rock-salt EuSe was studied in r²SCAN+rVV10, at 300 K with vibrations, where its atomic volume equals 28.4 Å^3/atom. Experimentally, it has a volume of 29.66 Å³/atom (diffraction).

SnF4 (I4/mmm) was studied in r2SCAN, where its atomic volume equals 13.1 Å^3/atom. Experiment gives SnF4 (I4/mmm) a volume of 13.01 Å³/atom (diffraction).